DFT results

formula & symmetry & system & method & calculated Eg (direct) [eV] & experiment \\
\hline
NaLi3B2F10 & C2/m & ε_biax = +0.5% in the (001) plane & BEEF-vdW & 7.313 & - \\
LaCuS2 & P3m1 & under +1.5% shear between [0001] and [1-100] & r2SCAN+SOC & 2.162 & - \\
CuPt-ordered GaAlAs2 & - & under 1 GPa pressure & HSE & 1.833 & - \\
In3Al2P4Sb & Imm2 & under uniaxial strain of -0.8% in the [100] direction & DD-r2SCANH & 1.492 & - \\
NaInSe2 & C2 & using the NaInS2 cell parameters & HSE & 2.287 & - \\
HgZn3Se4 & P3m1 & - & TASK & 1.469 & - \\
CsNa2LaI6 & R3 & - & r²SCAN & 3.459 & - \\
In2PbCl6 & R3 & using the In2PbBr6 cell parameters & HSE & 3.955 & - \\
MgCd4ZnSe6 & P3m1 & - & N12-SX & 1.853 & - \\
Ag2Pb2S3 & C2/m & - & HSE & 1.693 & - \\
ScAl5N6 & P-4m2 & -1.6% biaxial strain in the (110) plane & DD-RSH-CAM & 4.730 & - \\
Ba2InO3Br & P4/nmm & ε_biax = -2% in the (001) plane & evGW@r2SCAN & 4.563 & - \\
SiP & R-3m & -1% biaxial strain in the (0001) plane & TM & 2.137 & unstrained SiP (Cmc21): band gap = 1.71 eV \\
ZnIn2Se4 & P-42m & ε_biax = +2% in the (001) plane & evGW0@PBEsol & 1.691 & unstrained ZnIn2Se4 (alloy, I-42m): smallest direct gap = 1.82 eV \\
Sr3Al2As4 & C2/c & under 1 GPa pressure & LMBJ & 1.718 & - \\
Ba2SrS3 & Immm & - & v2-sregTM & 2.472 & - \\